First-principles data

YNi2P2 [No. 139], (100)-oriented surface, 5.7 Å film
functional: DFT-PBEsol
mean nearest-neighbor separation: 2.329 Å
film thickness (nucleus to nucleus): 4.038 Å
smallest interatomic separation: 2.172 Å

In3AsSb2 [I-4m2], (100) surface, 9.0 Å film
functional: DFT-r2SCAN
electron affinity (EA): 3.94 eV

Mg5Zn2O7 [No. 2], neutral interstitial H atom, 28-atom cell, from the pure elements
functional: MACE-MPA-0 (machine-learned potential)
E_f: 2.06 eV

TiAsCl [No. 156], 2D slab, 3 layers
functional: r²SCAN+rVV10
remark: doubtful
electron affinity (EA): 4.42 eV

TaNbAsP [No. 156], (11-20)-oriented surface, 8.4 Å film
functional: MACE-MPA-0 (machine-learned potential)
specific surface energy: 1.85 J/m²

ordered W0.5Mo0.5S2 [No. 187]
functional: B3LYP
remark: doubtful: the step to a band edge, which was taken from another method's bands, may not hold here
calculated largest E_g near the Fermi energy: 1.865 eV
calculated energy gap between occupied and unoccupied states: 1.865 eV
experiment: W0.5Mo0.5S2 (alloy, P63/mmc): band gap = 1.4 eV (photoluminescence at ambient conditions)

Cu3AlIn2O6 [No. 12]
functional: DFT-r2SCAN
remark: doubtful
directionally averaged hole effective mass (harmonic mean): 4.721 m_0

FeCrSi2 [No. 4], (001)-oriented surface, 9.0 Å film
functional: DFT-PBEsol
calculated bandgap energy: 0.00 eV

face-centered tetragonal In, (100)-oriented surface, 6.7 Å film
functional: DFT-r2SCAN
remark: doubtful
DOS near E_F (about ±0.2 eV): 0.574 states/eV per atom

Ge3Si [P-4m2], (100) surface, 13.9 Å film, hydrogen-capped
functional: DFT (LDA)
remark: doubtful: it includes the strain energy of another functional's geometry
surface formation energy with respect to the bulk and H2 molecules: 0.150 J/m²

delta-TiN, neutral interstitial H atom, 32-atom cell
functional: DFT-PBE
maximum host-atom displacement Δr_max: 0.184 Å

CoNiSi4 [No. 166], (11-20)-oriented surface, 5.6 Å film
functional: DFT (LDA)
workfunction: 5.10 eV

Sn3Bi2 [No. 164], (0001)-oriented surface, 14.0 Å film
functional: DFT-PBE
mean nearest-neighbor separation: 3.139 Å
film thickness (nucleus to nucleus): 10.21 Å
smallest interatomic separation: 3.089 Å

In2ScAlO6 [P-6m2], neutral Sc vacancy, 40-atom cell, from the pure elements
functional: r²SCAN+D3(BJ)-ATM
E_f: 13.98 eV

In2GaAl2P5 [No. 8], S at the P position (site 3 of 5), 1 in 15
functional: DFT-PBEsol
substitution energy E_sub: 0.34 eV

SnC [Fm-3m], (001) surface, 9.5 Å film
functional: DFT-PBE
workfunction: 4.10 eV